AlB2-type ZrB2 [P6/mmm] by PET-OMat-S (machine-learned potential) → atomic volume 10.3 Å^3/atom; vs measured: volume 10.18 Å³/atom (diffraction)
Ti2CuAl [Cmmm], at 4 GPa by DFT-PBEsol → atomic volume 14.3 Å^3/atom
4H-silicon carbide [P63mc] by SevenNet-l3i5 (machine-learned potential) → atomic volume 10.5 Å^3/atom; vs measured: SiC (24-layer polytype, R3m): volume 10.37 Å³/atom (diffraction)
Pb2TeO5 [C2/m] by DFT-r2SCAN → atomic volume 17.6 Å^3/atom; vs measured: Pb2TeO5 (Cc): volume 14.62 Å³/atom (diffraction)
Ti3CN [R-3] by DFT-PBEsol → atomic volume 11.3 Å^3/atom
AlGaO3 [R3c], -2% (0001) biaxial strain by DFT-PBE → atomic volume 9.1 Å^3/atom
MgZnO2 [P3m1], +1.5% biaxial strain in the (0001) plane by DFT-PBE → atomic volume 12.6 Å^3/atom
Zr2Pb3O7 [I4/mmm], under 6 GPa by revPBE → atomic volume 15.1 Å^3/atom
ordered Mg0.75Cd0.25O [Pm-3m], -0.5% (111) biaxial strain by MACE-MPA-0+D3(BJ) (machine-learned potential) → atomic volume 10.6 Å^3/atom
Sn2MnK2O6 [C2221] by PBE+U → atomic volume 19.7 Å^3/atom
Al3Sc4N7 [R-3m], -2% (0001) biaxial strain by MACE-MPA-0+D3(BJ) (machine-learned potential) → atomic volume 9.6 Å^3/atom
CrFeNi2 [Pmmm] by DFT-PBEsol → atomic volume 10.7 Å^3/atom
Al4Ni3Pt [R3] by DFT-PBE → atomic volume 13.1 Å^3/atom
MgNbC2 [P4/mmm] by DFT-r2SCAN → atomic volume 11.3 Å^3/atom
Ga2Au [P4/mmm] by DFT-PBE → atomic volume 19.5 Å^3/atom; vs measured: Ga2Au (Fm-3m): volume 18.57 Å³/atom (diffraction)
ordered Sn0.6Si0.4 [Cm], -3% (001) biaxial strain by DFT-r2SCAN → atomic volume 27.4 Å^3/atom
rock-salt RbCl [Fm-3m], at 1.5 GPa by DFT-r2SCAN → atomic volume 33.6 Å^3/atom; vs measured: RbCl (Fm-3m) at ambient pressure: volume 35.63 Å³/atom (diffraction)
SnCd7 [P4/mmm] by PET-OMat-S (machine-learned potential) → atomic volume 23.8 Å^3/atom
Fe2YLaO6 [Pmc21] by PBE+U → atomic volume 12.0 Å^3/atom
c-silicon by r2SCAN+SOC → atomic volume 20.2 Å^3/atom; vs measured: volume 20.02 Å³/atom (298 K, diffraction)
zinc-blende mercury(II) oxide by MACE-MPA-0+D3(BJ) (machine-learned potential) → atomic volume 18.3 Å^3/atom; vs measured: HgO (Imm2): volume 16.13 Å³/atom (diffraction)
fluorite-type cobalt disilicide, -2.25% (110) biaxial strain by revPBE → atomic volume 12.7 Å^3/atom; vs measured: unstrained CoSi2 (Fm-3m): volume 12.87 Å³/atom (diffraction)
NiCoIrSi6 [I4mm], under 6 GPa by MACE-MPA-0 (machine-learned potential) → atomic volume 13.5 Å^3/atom
Pd2CoMn [Pmmm], uniaxial [001] strain of +1% by DFT-PBE → atomic volume 14.2 Å^3/atom
vanadium diiodide [P-3m1] by DFT (LDA) → atomic volume 29.9 Å^3/atom
MoTi3Si3Ge [Pmm2], -2.4% (001) biaxial strain by DFT-PBEsol → atomic volume 14.2 Å^3/atom
Li2CuAlN2 [Pmn21] by DFT-PBE → atomic volume 9.6 Å^3/atom
lanthanum oxychloride [P4/nmm] by DFT-PBE → atomic volume 20.0 Å^3/atom; vs measured: volume 19.47 Å³/atom (293 K, diffraction)
ScAlO3 [P3m1], under 4.5 GPa by CHGNet 0.3.0 (machine-learned potential) → atomic volume 11.0 Å^3/atom; vs measured: ScAlO3 (Pnma) at ambient pressure: volume 9.30 Å³/atom (diffraction)
TiNbGe2 [Pmmm] by DFT-PBE → atomic volume 16.6 Å^3/atom
NaLiFe2P2 [P4mm] by DFT-PBEsol → atomic volume 14.7 Å^3/atom
PdCoRu2Si8 [R3m] by vdW-DF-C09 → atomic volume 14.7 Å^3/atom